compound  symmetry  case  functional  result  experiment
KTaO3  Pm-3m  +1% biaxial strain in the (110) plane  LDA  calculated smallest direct gap 2.599 eV  unstrained KTaO3 (Pm-3m): smallest direct gap = 4.15 eV (295 K, spectroscopic ellipsometry)
Pb4Mg2Se5Te  P-3m1  +1.2% biaxial strain in the (11-20) plane  HSE06  calculated smallest direct gap 0.959 eV; hole mass (harmonic mean over directions) 0.174 m_e; energy relative to the unstrained cell 2.235 meV/atom; mean in-plane stress, positive in tension 1.070 GPa  -
C6H10Cl4N4Pt  P-1  under 2 GPa  rev-vdW-DF2  calculated smallest direct gap 2.389 eV  -
Xe (xenon)  Im-3m  under 1 GPa  LDA  calculated smallest direct gap 5.785 eV  Xe (Fm-3m) at ambient pressure: optical gap = 8.36 eV (n=1 exciton in VUV absorption)